YCl₃, 2D slab, strained -1.5% along both in-plane axes | HSE06@PBE | calculated minimum direct band gap: 6.645 eV
ordered Mg₀.₂₅Zn₀.₇₅O in Pmm2, orthorhombic | GGA-PBE (remark: doubtful) | mean high-frequency relative permittivity: 4.462 | n_avg (long-wavelength limit, mean over directions): 2.112
ZrSiSe₄ in P4̄m2, tetragonal, under 2 GPa | GGA-PBEsol | calculated electronic band gap: 0.00 eV
MnFePd₃Ni₃ in P4̄m2, tetragonal, under biaxial strain of -2.4% in the (100) plane | PET-OMat-S (machine-learned potential) | E_strain: 9.568 meV/atom | direction-averaged in-plane stress σ_ip (positive for tension): -5.225 GPa
Ge₂Sb₂Te₅ in Cm, monoclinic, under biaxial strain of +2% in the (001) plane | GGA-PBE (remark: doubtful) | E_strain: 6.001 meV/atom
Cs₂HfI₆ in Fm3̄m, cubic | GGA-PBEsol | volume: 42.5 Å³/atom [observed: volume = 43.46 Å³/atom (diffraction)]
InGaPAs in P3m1 | GFN1-xTB (tight binding) | lowest ω_opt(Γ) (< 0 if imaginary): 38.80 cm-1
ZrTiS3Se in P3m1 | r2SCAN+D3(BJ) | volume: 21.7 Å³/atom